{"compound": "TlGaCl₆", "space_group": "No. 5", "method": "GW (G0W0@HSE06)", "absorption edge at α = 10 μm⁻¹ [eV]": 5.210, "reflectance at 589 nm [%]": 9.092, "refractive index n (λ = 589 nm)": 1.863, "extinction coefficient at 589 nm": 0.000, "refractive index n (λ = 193 nm)": 2.080, "extinction coefficient at 193 nm": 0.452}
{"compound": "ordered Zn₀.₇₅Mg₀.₂₅S", "space_group": "No. 65", "method": "r²SCAN", "absorption edge at α = 10 μm⁻¹ [eV]": 3.217, "reflectance at 589 nm [%]": 24.90, "refractive index n (λ = 589 nm)": 2.992, "extinction coefficient at 589 nm": 0.029, "refractive index n (λ = 193 nm)": 2.149, "extinction coefficient at 193 nm": 2.454}
{"compound": "AgGaO₂ (silver gallium oxide)", "space_group": "No. 33", "system": "[001]–[010] shear strain: +3.6%", "method": "r²SCAN", "absorption edge at α = 10 μm⁻¹ [eV]": 3.258, "reflectance at 589 nm [%]": 13.16, "refractive index n (λ = 589 nm)": 2.100, "extinction coefficient at 589 nm": 0.249, "refractive index n (λ = 193 nm)": 1.943, "extinction coefficient at 193 nm": 0.704}
{"compound": "pyrochlore Bi2Sn2O7", "space_group": "Fd-3m", "system": "+2% uniaxial strain along [110]", "method": "TASK", "absorption edge at α = 10 μm⁻¹ [eV]": 4.816, "reflectance at 589 nm [%]": 13.84, "refractive index n (λ = 589 nm)": 2.185, "extinction coefficient at 589 nm": 0.000, "refractive index n (λ = 193 nm)": 2.678, "extinction coefficient at 193 nm": 1.313}
{"compound": "Mg₂PbZnSe₄", "space_group": "No. 6", "method": "GGA-PBEsol", "absorption edge at α = 10 μm⁻¹ [eV]": 2.177, "reflectance at 589 nm [%]": 31.62, "refractive index n (λ = 589 nm)": 3.526, "extinction coefficient at 589 nm": 0.377, "refractive index n (λ = 193 nm)": 1.863, "extinction coefficient at 193 nm": 1.941}
{"compound": "Ca₅Bi₂O₂", "space_group": "No. 123", "system": "+1.2% (001) biaxial strain", "method": "r²SCAN", "absorption edge at α = 10 μm⁻¹ [eV]": 1.883, "reflectance at 589 nm [%]": 29.44, "refractive index n (λ = 589 nm)": 3.223, "extinction coefficient at 589 nm": 0.661, "refractive index n (λ = 193 nm)": 1.295, "extinction coefficient at 193 nm": 1.688}
{"compound": "SbGaO3", "space_group": "Pnma", "system": "on the lattice of SbInO3", "method": "GGA-PBEsol", "absorption edge at α = 10 μm⁻¹ [eV]": 2.539, "reflectance at 589 nm [%]": 25.64, "refractive index n (λ = 589 nm)": 3.051, "extinction coefficient at 589 nm": 0.045, "refractive index n (λ = 193 nm)": 2.113, "extinction coefficient at 193 nm": 1.797}
{"compound": "CBr₄ (carbon tetrabromide)", "space_group": "No. 121", "method": "HSE06+D3", "absorption edge at α = 10 μm⁻¹ [eV]": 5.439, "reflectance at 589 nm [%]": 7.619, "refractive index n (λ = 589 nm)": 1.762, "extinction coefficient at 589 nm": 0.000, "refractive index n (λ = 193 nm)": 2.362, "extinction coefficient at 193 nm": 0.339, "experiment": "CBr4 (monoclinic, C2/c): refractive index 1.713 (at 589 nm, middle principal value)"}
{"compound": "wadsleyite (Mg2SiO4)", "space_group": "Imma", "method": "r²SCAN", "absorption edge at α = 10 μm⁻¹ [eV]": 7.202, "reflectance at 589 nm [%]": 6.392, "refractive index n (λ = 589 nm)": 1.677, "extinction coefficient at 589 nm": 0.000, "refractive index n (λ = 193 nm)": 1.893, "extinction coefficient at 193 nm": 0.079, "experiment": "refractive index 1.702 (β, polycrystal, at 589 nm, mean index, very fine-grained pseudo-isotropic sample)"}
{"compound": "ZnTe (zinc telluride)", "space_group": "No. 136", "system": "[110]–[001] shear strain: +4.5%", "method": "GGA-PBEsol", "absorption edge at α = 10 μm⁻¹ [eV]": 2.557, "reflectance at 589 nm [%]": 29.86, "refractive index n (λ = 589 nm)": 3.391, "extinction coefficient at 589 nm": 0.237, "refractive index n (λ = 193 nm)": 1.265, "extinction coefficient at 193 nm": 2.383, "experiment": "unstrained ZnTe (zincblende, F-43m): refractive index 2.7 (300 K)"}
{"compound": "tetradymite-type Bi₂Se₂Te", "system": "+3.6% strain along the [0001] axis, no transverse cell relaxation", "method": "HSEsol", "absorption edge at α = 10 μm⁻¹ [eV]": 1.833, "reflectance at 589 nm [%]": 54.41, "refractive index n (λ = 589 nm)": 6.076, "extinction coefficient at 589 nm": 1.800, "refractive index n (λ = 193 nm)": 0.933, "extinction coefficient at 193 nm": 1.487}
{"compound": "AgGa₂PSe₂", "space_group": "No. 119", "method": "WC", "absorption edge at α = 10 μm⁻¹ [eV]": 1.988, "reflectance at 589 nm [%]": 31.07, "refractive index n (λ = 589 nm)": 3.419, "extinction coefficient at 589 nm": 0.558, "refractive index n (λ = 193 nm)": 1.954, "extinction coefficient at 193 nm": 2.380}
{"compound": "LaAlTa₂O₈", "space_group": "No. 3", "method": "GGA-PBEsol", "absorption edge at α = 10 μm⁻¹ [eV]": 4.188, "reflectance at 589 nm [%]": 16.37, "refractive index n (λ = 589 nm)": 2.359, "extinction coefficient at 589 nm": 0.000, "refractive index n (λ = 193 nm)": 2.084}
{"compound": "K₂Au₂HfTe₄", "space_group": "No. 21", "method": "r2SCANh", "absorption edge at α = 10 μm⁻¹ [eV]": 2.196, "reflectance at 589 nm [%]": 31.67, "refractive index n (λ = 589 nm)": 3.538, "extinction coefficient at 589 nm": 0.339, "refractive index n (λ = 193 nm)": 2.145, "extinction coefficient at 193 nm": 1.438}
{"compound": "RbNiO₆I", "space_group": "No. 149", "system": "pressure: 4.5 GPa", "method": "DD-RSH-CAM", "absorption edge at α = 10 μm⁻¹ [eV]": 5.002, "reflectance at 589 nm [%]": 10.52, "refractive index n (λ = 589 nm)": 1.960, "extinction coefficient at 589 nm": 0.000, "refractive index n (λ = 193 nm)": 1.435, "extinction coefficient at 193 nm": 1.104}
{"compound": "InTaP₂O₈", "space_group": "No. 12", "method": "GGA-PBEsol", "absorption edge at α = 10 μm⁻¹ [eV]": 4.004, "reflectance at 589 nm [%]": 12.02, "refractive index n (λ = 589 nm)": 2.062, "extinction coefficient at 589 nm": 0.000, "refractive index n (λ = 193 nm)": 1.477, "extinction coefficient at 193 nm": 1.150}
{"compound": "SrB2O4", "space_group": "Cccm", "system": "on the lattice of CaB2O4", "method": "r²SCAN", "absorption edge at α = 10 μm⁻¹ [eV]": 9.469, "reflectance at 589 nm [%]": 6.889, "refractive index n (λ = 589 nm)": 1.712, "extinction coefficient at 589 nm": 0.000, "refractive index n (λ = 193 nm)": 1.897, "extinction coefficient at 193 nm": 0.023, "experiment": "unstrained SrB2O4 (Pbcn): refractive index 1.66 (powder, at 589 nm, greatest principal value, grain immersion)"}
{"compound": "KNaLiAg₃P₂", "space_group": "No. 160", "system": "keeping the KNaLiAu₃P₂ lattice", "method": "HSE", "absorption edge at α = 10 μm⁻¹ [eV]": 1.741, "refractive index n (λ = 589 nm)": 3.506, "refractive index n (λ = 193 nm)": 1.119, "extinction coefficient at 193 nm": 1.509}
{"compound": "In₂CaF₄", "space_group": "No. 139", "method": "r2SCAN+rVV10", "absorption edge at α = 10 μm⁻¹ [eV]": 2.187, "reflectance at 589 nm [%]": 36.26, "refractive index n (λ = 589 nm)": 4.025, "extinction coefficient at 589 nm": 0.104, "refractive index n (λ = 193 nm)": 1.107, "extinction coefficient at 193 nm": 1.080}
{"compound": "CaO (calcium oxide)", "space_group": "No. 194", "method": "GGA-PBEsol", "absorption edge at α = 10 μm⁻¹ [eV]": 4.028, "reflectance at 589 nm [%]": 12.50, "refractive index n (λ = 589 nm)": 2.094, "extinction coefficient at 589 nm": 0.000, "refractive index n (λ = 193 nm)": 2.149, "extinction coefficient at 193 nm": 1.095, "experiment": "CaO (lime, cubic, Fm-3m): refractive index 1.84 (at 589 nm)"}
{"compound": "PoBiBr", "space_group": "No. 156", "system": "uniaxial [112̄0] strain of +1%", "method": "PBE0", "absorption edge at α = 10 μm⁻¹ [eV]": 2.496, "reflectance at 589 nm [%]": 33.96, "refractive index n (λ = 589 nm)": 3.791, "extinction coefficient at 589 nm": 0.097, "refractive index n (λ = 193 nm)": 0.551, "extinction coefficient at 193 nm": 1.984}
{"compound": "Ca2Si3O8", "space_group": "C2/m", "system": "+1% biaxial strain in the (001) plane", "method": "TM", "absorption edge at α = 10 μm⁻¹ [eV]": 5.951, "reflectance at 589 nm [%]": 8.832, "refractive index n (λ = 589 nm)": 1.846, "extinction coefficient at 589 nm": 0.000, "refractive index n (λ = 193 nm)": 2.170, "extinction coefficient at 193 nm": 0.201}
{"compound": "Au₂HgSiS₃Se", "space_group": "No. 8", "method": "r2SCANh", "absorption edge at α = 10 μm⁻¹ [eV]": 2.860, "reflectance at 589 nm [%]": 25.09, "refractive index n (λ = 589 nm)": 3.006, "extinction coefficient at 589 nm": 0.058, "refractive index n (λ = 193 nm)": 2.071, "extinction coefficient at 193 nm": 1.643}
{"compound": "SbOBr (antimony oxybromide)", "space_group": "No. 129", "method": "LDA", "absorption edge at α = 10 μm⁻¹ [eV]": 2.921, "reflectance at 589 nm [%]": 27.03, "refractive index n (λ = 589 nm)": 3.166, "extinction coefficient at 589 nm": 0.001, "refractive index n (λ = 193 nm)": 1.220, "extinction coefficient at 193 nm": 1.816}
{"compound": "Ruddlesden-Popper barium orthostannate", "space_group": "No. 139", "system": "pressure: 3 GPa", "method": "r²SCAN", "absorption edge at α = 10 μm⁻¹ [eV]": 4.769, "reflectance at 589 nm [%]": 11.78, "refractive index n (λ = 589 nm)": 2.045, "extinction coefficient at 589 nm": 0.000, "refractive index n (λ = 193 nm)": 2.446, "extinction coefficient at 193 nm": 0.618}
{"compound": "K₂HgSiSSe₃", "space_group": "No. 8", "method": "r2SCANh", "absorption edge at α = 10 μm⁻¹ [eV]": 2.805, "reflectance at 589 nm [%]": 19.24, "refractive index n (λ = 589 nm)": 2.562, "extinction coefficient at 589 nm": 0.003, "refractive index n (λ = 193 nm)": 2.151, "extinction coefficient at 193 nm": 1.056}
{"compound": "In2Al6Sb5As3", "space_group": "P3m1", "system": "-1.5% biaxial strain in the (0001) plane, other dimensions held", "method": "TASK", "absorption edge at α = 10 μm⁻¹ [eV]": 3.134, "reflectance at 589 nm [%]": 27.10, "refractive index n (λ = 589 nm)": 3.171, "extinction coefficient at 589 nm": 0.059, "refractive index n (λ = 193 nm)": 1.451, "extinction coefficient at 193 nm": 2.693}
{"compound": "ordered Ba₀.₅Sr₀.₅Al₂Se₂Te₂", "space_group": "No. 21", "method": "HSE", "absorption edge at α = 10 μm⁻¹ [eV]": 3.794, "reflectance at 589 nm [%]": 18.09, "refractive index n (λ = 589 nm)": 2.480, "extinction coefficient at 589 nm": 0.000, "refractive index n (λ = 193 nm)": 2.237, "extinction coefficient at 193 nm": 2.093}
{"compound": "MoSbF₆", "space_group": "No. 148", "system": "keeping the MoBiF₆ lattice", "method": "GGA-PBEsol", "absorption edge at α = 10 μm⁻¹ [eV]": 4.131, "reflectance at 589 nm [%]": 10.51, "refractive index n (λ = 589 nm)": 1.899, "extinction coefficient at 589 nm": 0.288, "refractive index n (λ = 193 nm)": 1.484, "extinction coefficient at 193 nm": 0.198}
{"compound": "Li₈TeSe₃O₁₆", "space_group": "No. 3", "method": "DSH", "absorption edge at α = 10 μm⁻¹ [eV]": 6.714, "reflectance at 589 nm [%]": 7.012, "refractive index n (λ = 589 nm)": 1.720, "extinction coefficient at 589 nm": 0.000, "refractive index n (λ = 193 nm)": 2.077, "extinction coefficient at 193 nm": 0.020}
{"compound": "Cu₂SO₃", "space_group": "No. 14", "system": "under biaxial strain of +1.6% in the (010) plane, other dimensions fixed", "method": "HSE", "absorption edge at α = 10 μm⁻¹ [eV]": 3.707, "reflectance at 589 nm [%]": 13.32, "refractive index n (λ = 589 nm)": 2.150, "extinction coefficient at 589 nm": 0.000, "refractive index n (λ = 193 nm)": 1.960, "extinction coefficient at 193 nm": 0.899}
{"compound": "ordered WAl₀.₅In₀.₅S₄", "space_group": "No. 8", "method": "HSE", "absorption edge at α = 10 μm⁻¹ [eV]": 1.458, "reflectance at 589 nm [%]": 43.36, "refractive index n (λ = 589 nm)": 4.158, "extinction coefficient at 589 nm": 1.660, "refractive index n (λ = 193 nm)": 2.270, "extinction coefficient at 193 nm": 1.539}